Compound	Space group	System	measured	Theory	Remark	Result
triclinic K₉SrMo₅TcO₂₄	P1, no. 1	-	-	HSE	-	theoretical min. direct gap 4.11 eV; theoretical density 2.85 g/cm³; signed distance to the hull of all other phases (positive above) 12 meV/atom
monoclinic CuNi₂PtO₅	C2/m, no. 12	-	-	r2SCAN+U	-	E_form -0.91 eV atom⁻¹
tetragonal Pd₄Ag₂Hg₈Cd₄S₃	P4̄m2, no. 115	-	-	r2SCAN+rVV10	-	modulus of rigidity (G) 15.9 GPa; modulus of elasticity 44.6 GPa
trigonal LaSc₃InN₅	P3, no. 143	-	-	r²SCAN	-	theoretical density 5.63 g/cm³; signed distance to the hull of all other phases (positive above) 89 meV/atom; cohesive energy per atom 5.78 eV atom⁻¹
tetragonal MgMn₄Te₅	I4/mmm, no. 139	-	-	r2SCAN+rVV10	-	E_form -0.58 eV atom⁻¹
monoclinic Sc₃O₅	Pc, no. 7	-	-	r²SCAN	-	magnetic moment per atom 0.00 Bohr magnetons per atom
tetragonal Cd₂Zn₃O₅	P4/mmm, no. 123	-	-	r²SCAN	-	E_form -1.31 eV atom⁻¹
orthorhombic yttrium phosphate (YPO₄)	Cmcm, no. 63	-	-	DD-r2SCANH with spin-orbit coupling	-	minimum direct energy gap less the fundamental gap with the dielectric-dependent hybrid DD-r²SCANH 0.18 eV
cyclododecasulfur (sulfur)	-	-	volume = 26.05 Å³/atom (diffraction)	r2SCAN+D4	-	average volume per atom 26.1 Å3/atom
triclinic Mn₂Fe₅	P1̄, no. 2	(11̄1) face	-	r²SCAN	-	γ_surf 2.36 J/m²
tetragonal ThCoC	P4₂/mmc, no. 131	-	-	r²SCAN	-	largest local moment 0.83 μB; magnetization 0.00 T; Fermi-level spin polarization magnitude 0.00 %; FM stabilisation energy against the most favourable competing order -13 meV per magnetic atom
Ga2WN4	R-3	-	-	r²SCAN	-	theoretical min. direct gap 2.61 eV
rhombohedral Sn₅C	R3̄m, no. 166	-	-	r²SCAN	-	magnetic moment per atom 0.00 Bohr magnetons per atom
CaMgCu4	F-43m	(111) surface	-	r²SCAN	-	γ_surf 1.11 J/m²
CsCl-type TiRe	-	-	-	r²SCAN	-	magnetic moment per atom 0.00 Bohr magnetons per atom
hexagonal Al₂W₃N₆	P6₃22, no. 182	(0001) face	-	r²SCAN	may be polar	γ_surf 2.43 J/m²